{"compound": "Rb2MgFeH6", "space_group": "P-3m1", "method": "HSE06", "calculated direct band gap [eV]": 3.70, "calculated band gap with SOC [eV]": 3.67}
{"compound": "Sc4SnGeN", "space_group": "Cmcm", "method": "r²SCAN", "Sc 3d PDOS per atom integrated over occupied states": 1.7, "Sc 3d-band center vs. EF (occupied states) [eV]": -2.57, "Sn 5s PDOS per atom integrated over occupied states": 1.4, "Sn 5s-band center vs. EF (occupied states) [eV]": -8.02, "Sn 5p PDOS per atom integrated over occupied states": 3.4, "Sn 5p-band center vs. EF (occupied states) [eV]": -2.47}
{"compound": "Sc3Rh2PdGa3", "space_group": "P-62m", "method": "r²SCAN", "zz component of the Sc electric-field-gradient tensor in its principal axis system [×10²¹ V/m²]": 1.81, "quadrupole asymmetry parameter for scandium": 0.16, "Sc quadrupolar coupling magnitude [MHz]": 9.65, "highest ν_NQR(Sc) [MHz]": 2.06, "zz component of the Rh electric-field-gradient tensor in its principal axis system [×10²¹ V/m²]": 11.7, "quadrupole asymmetry parameter for rhodium": 0.00}
{"compound": "MgZrZnAl", "space_group": "Pmmm", "method": "r²SCAN", "bulk modulus [GPa]": 89}
{"compound": "Pr12Re5C15", "space_group": "P-62m", "method": "r²SCAN", "shear modulus of elasticity [GPa]": 62.2, "tensile modulus [GPa]": 159, "ν": 0.27, "mass per unit volume [g/cc]": 8.09, "bulk modulus of elasticity [GPa]": 117, "universal anisotropy index (5G_V/GR + KV/KR − 6)": 0.65}
{"compound": "AgTaMoO6", "space_group": "P-31c", "method": "r²SCAN", "bulk modulus [GPa]": 85}
{"compound": "LaMo2Ge2C", "space_group": "P4/mmm", "method": "r²SCAN", "formation energy from the elements [eV/atom]": -0.46}
{"compound": "TiVPd", "space_group": "P4/nmm", "method": "r²SCAN", "ε″ (interband, 3 eV)": 21, "ε″ (interband, 5 eV)": 11}
{"compound": "Na3NiGa2O6", "space_group": "C2/m", "method": "r2SCAN+U", "calculated direct band gap [eV]": 0.93}
{"compound": "C3H5N3O8", "space_group": "Cmc21", "method": "r2SCAN+rVV10", "volume [Å³/atom]": 9.7, "experimental value": "volume = 10.48 Å³/atom (293 K, diffraction)"}
{"compound": "Ca3CoC4", "space_group": "C2/m", "method": "r²SCAN", "calculated energy gap [eV]": 0.00}
{"compound": "LiTlPuCl5", "space_group": "C2/c", "method": "r2SCAN+rVV10", "volume [Å³/atom]": 29.3}
{"compound": "Li4TcH6", "space_group": "C2/c", "method": "r2SCAN shifted to the HSE06 gap", "calculated absorption edge offset above Eg [eV]": 0.10, "direct absorption edge (α = 10 μm⁻¹) [eV]": 1.83, "absorption coefficient at 589 nm from direct transitions [per μm]": 30, "ideal solar cell efficiency for a 0.5 μm thick absorber with direct absorption only [%]": 20.0}
{"compound": "C10H6CdN12", "space_group": "I41/amd", "method": "r2SCAN+rVV10", "minimum C–H interatomic distance [angstrom]": 1.08, "closest N–N contact distance [angstrom]": 1.31, "minimum C–N interatomic distance [angstrom]": 1.33, "minimum Cd–N interatomic distance [angstrom]": 2.30}
{"compound": "C13H7Cl3O3", "space_group": "P-1", "method": "r2SCAN+rVV10", "electron effective mass m* [mₑ]": 5.40}
{"compound": "Zr2Nb2Pt", "space_group": "I4/mmm", "method": "r²SCAN", "ε″ (interband, 0.5 eV)": 88, "ε″ (interband, 0.75 eV)": 57, "ε″ (interband, 1 eV)": 57, "ε″ (interband, 1.25 eV)": 36, "ε″ (interband, 1.5 eV)": 30, "ε″ (interband, 2 eV)": 28}